[DFT (r2SCAN)] Ag2Cu3 (#84), Fe_Cu defect (next to 6 Ag and 6 Cu), on 1 of 18 sublattice sites: substitution energy = 0.8 eV
[DFT (r2SCAN)] Rh3Cu (I4/mmm): lattice constant a = 3.748 Å, lattice constant c = 15.13 Å
[DFT (r2SCAN)] La2Ga2Te2SeS (Pm): transverse speed of sound in a polycrystal = 2.203 km/s, elastic Debye temperature = 243.0 K
[mBEEF] Nb16CuRh15 (#139): density of states within about 0.4 eV of the Fermi level = 0.826 states/eV per atom
[r2SCAN+rVV10+SOC] Zn3S2Te(11-20) surface (#156), 7.9 Å thick film: electron affinity = 3.5 eV
[DFT (LDA)] NiCuAl2(110) surface (#225), 6.2 Å thick film (remark: doubtful: it includes the strain energy of another functional's geometry): surface energy = 1.6 J/m2
[MACE-MPA-0 (machine-learned potential)] Zr3Ir2PdAl3 (#189): shear modulus (Hill average) = 47.85 GPa, Young's modulus (Hill average) = 130.6 GPa, elastic constant C11 = 235.6 GPa, elastic constant C12 = 114.0 GPa, elastic constant C13 = 151.5 GPa, elastic constant C33 = 160.6 GPa
[DFT-PBEsol] CrSi2-type TaGe2: density of states within about 0.2 eV of the Fermi level = 0.387 states/eV per atom
[mBEEF] PtAu2 (#139), Vac_Pt^{0} defect, 27 atoms/cell: density of states within about 0.4 eV of the Fermi level = 0.504 states/eV per atom
[DFT-PBEsol] RhPtNi2Ge2 (#99): density of states within about 0.4 eV of the Fermi level = 0.493 states/eV per atom, shear modulus (Hill average) = 59.39 GPa, Young's modulus (Hill average) = 163.2 GPa, elastic constant C11 = 258.6 GPa, elastic constant C12 = 195.4 GPa, elastic constant C13 = 172.8 GPa
[DFT-PBEsol] CsLaIn2Br6 (#146), Li_i^{0} defect, 40 atoms/cell: calculated widest gap near the Fermi level = 2.557 eV, calculated gap between filled and empty levels = 0.000 eV
[vdW-DF3-opt2] PdAu2Sn4 (C2/m), (010) surface, 10.4 Å film (remark: doubtful: it includes the strain energy of another functional's geometry): surface energy = 0.9 J/m2
[DFT (r2SCAN)] V2O3(11-20) surface (#148), 9.5 Å thick film: calculated band gap = 0.0 eV; vs experiment: bulk V2O3 (phase not stated): band gap = 0.6 eV (approximate, insulating phase below about 150 K)
[MACE-MPA-0 (machine-learned potential)] Ni3AuBi8 (R-3): shear modulus (Hill average) = 20.10 GPa, Young's modulus (Hill average) = 54.39 GPa, elastic constant C11 = 90.15 GPa, elastic constant C12 = 47.36 GPa, elastic constant C13 = 49.80 GPa, elastic constant C33 = 80.00 GPa
[SevenNet-l3i5 (machine-learned potential)] NaRhS2 (#164): volume = 18 Å³/atom
[DFT (r2SCAN)] Y7Rh3 (P63mc), neutral Y vacancy (site 1 of 3), 40-atom cell: mean outward shift of the defect site's first shell of neighbours = -0.737 Å, largest shift of a host atom = 0.737 Å
[PET-MAD-S 1.6 (machine-learned potential)] CsRbAuP(010) surface (#40), 7.6 Å thick film: surface energy = 0.3 J/m2
[optB88-vdW] Ti2WAl(110) surface (#123), 6.8 Å thick film (remark: doubtful: it includes the strain energy of another functional's geometry): surface energy = 2.3 J/m2
[DFT (r2SCAN)] CsH2PO4 (#43): volume = 15 Å³/atom; vs experiment: CsH2PO4 (P21/m): volume = 14.67 Å³/atom (diffraction)
[hybrid DFT (HSE06)] ScBi2AlO6 (P21/c), (010) surface, 11.2 Å film: calculated band gap = 3.3 eV
[PBEsol+DMFT] MgAgAs-type TiPtGe: largest lasting moment of a d shell in the paramagnet = 0.062 μB, largest instantaneous moment of a d shell = 1.574 μB
[hybrid DFT (HSE06)] IrPd5 (P-6m2), (11-20) surface, 6.8 Å film: density of states within about 0.2 eV of the Fermi level = 1.069 states/eV per atom
[MACE-MPA-0 (machine-learned potential)] CaNiIn2(001) surface (#63), 3.8 Å thick film: surface energy = 0.9 J/m2
[r2SCAN+D3(BJ)] 1T-TiS2 (P-3m1), sheet, 2 layers: electron affinity = 5.8 eV